PBE run on W3NbCN3 (space group Cm) finished: volume = 10.5 A^3/atom
CHGNet 0.3.0+D3(BJ) (machine-learned potential) run on zinc silicon nitride (space group R3m) finished: volume = 10.5 A^3/atom
PW91 run on Sn4SiGe3 (space group Cm), biaxial ε∥ = +1.5%, (001) plane finished: volume = 30.2 A^3/atom
AM05 run on MgCu (space group Pm-3m) finished: volume = 15.2 A^3/atom
PBEsol run on TaVSe5 (space group Pm), at 3 GPa finished: volume = 23.9 A^3/atom
PBE+U run on CaTa2V2O11 (space group R-3m) finished: volume = 14.9 A^3/atom
PBE run on ZrSiO4 (space group P21) finished: volume = 17.5 A^3/atom; vs expt.: ZrSiO4 (I41/amd): volume = 10.94 Å³/atom (diffraction)
PBEsol run on γ-tritin tetranitride finished: volume = 13.2 A^3/atom
PET-OMAD-S (machine-learned potential) run on HfSnS4 (space group Imma) finished: volume = 22.7 A^3/atom
PBE run on Al7Pt3MoW (space group P312) finished: volume = 15.3 A^3/atom
PBE run on SnSiSe4 (space group C2), biaxial ε∥ = -3%, (010) plane finished: volume = 32.2 A^3/atom
PET-OMAD-S (machine-learned potential) run on In4SbP3 (space group P-43m), biaxial ε∥ = +3%, (001) plane finished: volume = 28.1 A^3/atom
LDA run on SnTiSr2O6 (space group P4/mmm) finished: volume = 12.3 A^3/atom
PBE run on SnZn2CdSe2Te2 (space group Cmm2) finished: volume = 31.1 A^3/atom
MACE-MPA-0 (machine-learned potential) run on CdPb2Te3 (space group P-3m1) finished: volume = 33.0 A^3/atom
PET-OMat-S (machine-learned potential) run on HfGe (space group Cmcm) finished: volume = 21.0 A^3/atom